Calculated properties

crystal, space group, method, calculated band gap [eV], measured
In4Sb2Se9, P-3c1, DFT-HSE06, 0.79, -
chalcopyrite CdGeAs2, I-42d, DFT-HSE06, 0.44, band gap 0.53 eV (0 K)
potassium telluride (K2Te), No. 225, DD-r2SCANH with spin-orbit coupling, 3.90, -
NaSbTe2, No. 166, DFT-HSE06, 1.15, "NaSbTe2 (alloy, Fm-3m): band gap 0.47 eV"
3C-gallium phosphide, -, DFT-HSE06, 2.25, band gap 2.26 eV (approximate)
Zn4OS3, No. 215, DFT-HSE06, 2.29, -
CuHg2InSe4, No. 121, DFT-HSE06, 0.25, -
chalcopyrite silver aluminium sulfide, -, DD-r2SCANH with spin-orbit coupling, 3.80, "band gap 3.19 eV (the energy of the direct band-edge exciton, at 300 K, by thermoreflectance spectroscopy, on a single crystal)"
CdAl4P4Se, No. 160, DFT-HSE06, 2.26, -
ZnIn2SnO6, No. 146, DFT-HSE06, 2.95, -
BaTiOF4, No. 29, DFT-HSE06, 6.03, -
cubic boron arsenide, No. 216, DD-RSH-CAM with spin-orbit coupling, 1.73, "band gap 1.82 eV (cubic (zinc blende), single crystal, 300 K, UV-visible absorption)"
ScB3O6, No. 72, DD-r2SCANH, 7.47, -
Ni2FeSbO6, No. 146, DFT-HSE06, 3.39, -
monoclinic bismuth titanate, -, r2SCANh, 3.66, Bi4Ti3O12 (phase not stated): band gap 3.1 eV
Mg2CdO3, No. 164, DFT-HSE06, 3.66, -
PNF2, No. 36, DFT-HSE06, 7.44, -
MgAl2GeN4, No. 31, DFT-HSE06, 4.88, -
B2 AuCd, No. 221, DFT-r2SCAN, 0.00, -
AcTaO4, Cmc21, r2SCAN+rVV10, 3.75, -
Rb2PbO2, No. 2, DFT-HSE06, 2.71, -
Ag2HgGeSe2S2, No. 5, r2SCAN+rVV10, 0.51, -
Mg6InGa3, No. 11, DFT-r2SCAN, 0.00, -
AgAl3As2Te2, No. 115, an optimally tuned hybrid with spin-orbit coupling, 1.83, -